Calculated properties

We ran LDA on Pd2Cu3 (space group P4/mmm) (+1.12% shear strain between [110] and [001]) and found that its mean nearest-neighbour distance is 2.494 angstrom, its shortest center-to-vertex distance in the Pd coordination polyhedron is 2.525 angstrom and its longest Pd bond length in the first coordination shell is 2.939 angstrom.

When Mn2CrGaO5 (manganese chromium gallium oxide) (space group P63/mmc) is calculated with r2SCAN, the magnetic moment per atom is 1.44 μ_B/atom.

We ran PBE on Ca2HfSnO6 (calcium hafnium tin oxide) (space group Pmm2) and found that its calculated E_g is 3.34 eV.

When MgPbO3 (space group R3c) is calculated with PBE, the effective mass of electrons is 0.28 mₑ.

When Sc2AlN3 (scandium aluminum nitride) (space group I4/mmm) is calculated with PET-OMAD-S (machine-learned potential), the Voigt–Reuss–Hill shear modulus is 166.0 GPa, the aggregate Young's modulus Y (VRH) is 393.4 GPa, the c11 is 433.2 GPa, the c12 is 62.02 GPa, the c13 is 121.2 GPa and the c33 is 397.1 GPa.

When CuBiOTe (space group P4/nmm) (+2% isotropic strain within the (100) plane) is calculated with RPBE (remark: doubtful), the DOS near E_F (about ±0.2 eV) is 0.111 states/eV per atom.

We ran PET-OMAD-S+D3(BJ) (machine-learned potential) on CdPTe3 (space group C2/m) (+3.6% biaxial strain in the (001) plane) and found that its volume per atom is 28.5 Å³ per atom.

When GaAlNP (space group P3m1) is calculated with PET-OMat-S (machine-learned potential) (remark: without LO-TO splitting), the highest Γ-point phonon frequency is 521 cm-1.

We ran rev-vdW-DF2 on FeBN2 (space group P-3m1) (at 8 GPa) and found that its cell parameter a is 2.569 angstrom, its cell length c is 12.07 angstrom, its crystallographic density D_x is 4.556 g cm⁻³, its mean nearest-neighbour distance is 1.614 angstrom and its volumetric change is -11.28 %.

We ran PET-MAD-S 1.6+D3(BJ) (machine-learned potential) on ordered NbAs0.75P0.25 (space group C2) (-0.8% isotropic strain within the (010) plane) and found that its strain energy is 2.148 meV atom⁻¹ and its direction-averaged in-plane stress σ_ip (positive for tension) is -2.547 GPa.

When TaN (tantalum mononitride) (space group P63mc) is calculated with optB88-vdW, the volume per atom is 13.1 Å³ per atom. When TaN (P6/mmm) is measured, the volume is 11.28 Å³/atom (diffraction).

We ran r2SCAN on Ge3TiO8 (space group C2/m) and found that its volume per atom is 9.6 Å³ per atom.

When Nb2CN (space group Pmm2) is calculated with SevenNet-l3i5 (machine-learned potential) (remark: without LO-TO splitting), the highest Γ-point phonon frequency is 596 cm-1.

We ran PBEsol+SOC on rock-salt InSe (space group Fm-3m) and found that its DOS near E_F (about ±0.2 eV) is 0.520 states/eV per atom and its average v_F is 8.117 10⁵ m/s.

When dhcp palladium is calculated with vdW-DF2, the DOS near E_F (about ±0.2 eV) is 2.579 states/eV per atom, the average v_F is 1.934 10⁵ m/s and the energy relative to the I4/mmm phase is 5.25 meV atom⁻¹.

We ran SevenNet-0 (machine-learned potential) on BaHfO2F2 (space group R3m) (remark: without LO-TO splitting) and found that its highest Γ-point phonon frequency is 689 cm-1.

We ran r2SCAN on V2H (divanadium hydride) (space group C2/m) and found that its DOS near E_F (about ±0.2 eV) is 0.677 states/eV per atom and its average v_F is 3.615 10⁵ m/s.

When InGa3Se3S (space group P3m1) (+2% isotropic strain within the (0001) plane) is calculated with r2SCAN+D3(BJ), the calculated lowest direct bandgap is 0.724 eV.

We ran PBE on Hf3Ge3N8 (space group R3) (remark: without LO-TO splitting) and found that its highest Γ-point phonon frequency is 804 cm-1.

When ZnGeN2 (zinc germanium nitride) (space group Pna21) (constrained to the ZnSiN2 lattice) is calculated with PBE, the lowest zone-centre optic mode frequency (negative when imaginary) is 119.7 cm-1, the average ε_∞ is 5.689 and the static refractive index n(0) averaged over directions is 2.385. When ZnGeN2 (Pna21) is measured, the refractive index is 2.34 (film, at 632.8 nm, in the basal plane, TM guided mode, assumed to be n_y).

When Ba2CaTi3O9 (barium calcium titanium oxide) (space group P4/mmm) (under biaxial strain of +1.5% in the (001) plane, other dimensions fixed) is calculated with PBE, the mean nearest-neighbour distance is 2.157 angstrom, the shortest center-to-vertex distance in the Ba coordination polyhedron is 2.858 angstrom and the longest Ba bond length in the first coordination shell is 2.897 angstrom.

When InS (space group C2/m) (+3% biaxial strain in the (010) plane) is calculated with HSE06, the calculated E_g is 1.21 eV. Measurements on unstrained InS (orthorhombic, Pnnm) find a band gap of 1.9 eV.

We ran PET-OMat-S+D3(BJ) (machine-learned potential) on GeSSe (space group P63mc) (remark: without LO-TO splitting) and found that its highest Γ-point phonon frequency is 353 cm-1.

When ordered Hf0.25Zr0.75Si (space group Pmm2) (constrained to the HfTi3Si4 lattice) is calculated with LDA, the DOS near E_F (about ±0.2 eV) is 0.397 states/eV per atom.

We ran rSCAN on Hf3CN2 (space group C2/m) (C2/m order with 44% unlike pairs) (remark: doubtful: it includes the strain energy of another functional's geometry) and found that its energy relative to the C2/m ordering with 50% unlike pairs is -2.087 meV atom⁻¹.

We ran optB88-vdW on SnGeSeTe (space group R3m) (remark: without LO-TO splitting) and found that its highest Γ-point phonon frequency is 168 cm-1.

We ran r2SCAN on Cd4P6ICl (space group C2) (-0.8% isotropic strain within the (010) plane) and found that its cell parameter a is 8.126 angstrom, its unit cell dimension b is 9.292 angstrom, its cell length c is 7.506 angstrom, its crystallographic density D_x is 4.748 g cm⁻³, its mean nearest-neighbour distance is 2.428 angstrom and its shortest center-to-vertex distance in the P coordination polyhedron is 2.184 angstrom.

When Sr2TiZrO6 (strontium titanium zirconium oxide) (space group P4/mmm) is calculated with rigid-ion Morse (force field), the volume per atom is 13.2 Å³ per atom.

When Co3NiSi8 (cobalt nickel silicide) (space group Cmmm) is calculated with PBEsol, the volume per atom is 12.6 Å³ per atom.

We ran PBE on Ir3Pt (space group Cmmm) (+0.8% uniaxial strain along [100]) and found that its longest Ir bond length in the first coordination shell is 2.770 angstrom and its mean strain normal to the load axis is -0.214 %.

When SiO2 (silicon dioxide) (space group I4/mmm) (at 3 GPa) is calculated with PBE, the effective mass of electrons is 0.61 mₑ. In the lab, SiO2 (amorphous) shows an electron mass of 0.5 m_e (film, tunnelling effective mass, thermally grown thin oxide, Fowler-Nordheim tunnelling).

We ran MACE-MPA-0 (machine-learned potential) on Co3Pt2Cu3 (space group P-4m2) (+0.75% uniaxial strain along [001]) and found that its volume per atom is 12.7 Å³ per atom.